First-principles data

## Mo₂Ta₂W₃ (C2/m, no. 12), neutral tantalum-on-tungsten antisite defect (14-fold site), 28-atom cell
HISS results
average DOS within approximately ±0.4 eV of the Fermi level: 0.435 states/eV per atom

## Cu₂Li₂O₆Te (C2/m, no. 12), neutral vacant copper site, 33-atom cell
r²SCAN results
net magnetic moment of the simulation cell (spin only): 1 μ_B
largest single-site spin moment (m_max): 0.666 μ_B

## PtTaZn₂(110) surface (P4mm, no. 99), 6.0 Å film
HSE06 results
remark: doubtful: it includes the strain energy of another functional's geometry
surface energy: 1.79 J m-2

## As₂K₃Na₂Rb (P3m1, no. 156), neutral hydrogen interstitial, 32-atom cell
PBEsol+D3 results
remark: doubtful
net magnetic moment of the simulation cell (spin only): 0.398 μ_B
largest single-site spin moment (m_max): 0.027 μ_B

## Be₂GeP₄Si (I4̄, no. 82), sulfur-on-phosphorus substitution, 1 in 16
PBEsol results
calculated largest energy gap near the Fermi level: 0.617 eV
calculated highest occupied to lowest unoccupied eigenvalue gap: 0.000 eV

## CaIr₂Zn₄(101) surface (I4/mmm, no. 139), 12.3 Å film
r2SCAN+SOC results
remark: doubtful: it includes the strain energy of another functional's geometry
surface energy: 1.55 J m-2

## BaIn₉Ir₂ (P6/mmm, no. 191)
r2SCAN+SOC results
average DOS within approximately ±0.4 eV of the Fermi level: 0.209 states/eV per atom

## O₈Sr₂Zr₃ (C2/m, no. 12), hafnium-on-zirconium substitution (site 2 of 2), 1 in 6
LDA results
calculated largest energy gap near the Fermi level: 3.860 eV
calculated highest occupied to lowest unoccupied eigenvalue gap: 3.860 eV

## AgAl₂Ni(110) surface (P4/mmm, no. 123), 6.1 Å film
HSE06 results
remark: doubtful: it includes the strain energy of another functional's geometry
surface energy: 1.24 J m-2

## Mg3RhCu2, (110) film, about 9 Å thick
r²SCAN results
work function φ: 4.06 eV

## Zr2TiNi4Ge4 (Immm)
MACE-MPA-0 (machine-learned potential) results
bulk modulus B: 155 GPa

## Co₂Sc₇Se₂(010) surface (Imm2, no. 44), 6.9 Å film
optPBE-vdW results
remark: doubtful: it includes the strain energy of another functional's geometry
surface energy: 1.86 J m-2

## post-perovskite calcium iridate
rMS-RPBEl results
net magnetization: 0.16 μB per atom
experiment: saturation moment per atom 0.008 μB (polycrystal, 5 K, SQUID magnetometry)

## Ba5Sr2Au2 (P-3m1), (11-20) surface, 8.9 Å film
r²SCAN results
calculated bandgap: 0.00 eV

## BMn₂Rh₆(111) surface (Fm3̄m, no. 225), 8.9 Å film
r²SCAN results
work function φ: 4.79 eV

## N₈SiSn₅ (R3̄m, no. 166)
SOGGA results
electron effective mass: 0.13 m_0

## RuSi₃Sr (I4mm, no. 107), neutral vacant silicon site (4-fold site), 25-atom cell
PBEsol results
average DOS within approximately ±0.4 eV of the Fermi level: 0.520 states/eV per atom

## Y2MnNi4P3 (P-4m2), Fe substituting for Mn, 1 in 4
r2SCAN+rVV10 results
substitutional energy: 0.19 eV

## PPd₈Si₂(110) surface (C2/m, no. 12), 3.9 Å film
r²SCAN results
average DOS within approximately ±0.2 eV of the Fermi level: 0.491 states/eV per atom

## Co₄Pt₅Zn(110) surface (P4/mmm, no. 123), 5.7 Å film
WC results
remark: doubtful
near-E_F spin polarization: -67.22 %

## Co₆Fe₅Si(001) surface (Immm, no. 71), 5.9 Å film
PBEsol results
work function φ: 5.06 eV

## NbV3Rh4In2 (Amm2)
r²SCAN results
theoretical density: 9.606 g/cc
avg. NN distance r_NN: 2.633 Å
unit-cell parameter a: 4.255 Å
b-axis length: 4.255 Å
c lattice constant: 16.94 Å
average distance from V to its 8 nearest neighbors: 2.619 Å

## Zr4TiN5 (R-3m)
vdW-DF results
average DOS within approximately ±0.4 eV of the Fermi level: 0.362 states/eV per atom

## Ga2SeS, Bi substituting for Se in a sheet, 1 in 8
HSE06 results
calculated largest energy gap near the Fermi level: 1.458 eV
calculated highest occupied to lowest unoccupied eigenvalue gap: 0.578 eV
net magnetic moment of the simulation cell (spin only): 1 μ_B
largest single-site spin moment (m_max): 0.255 μ_B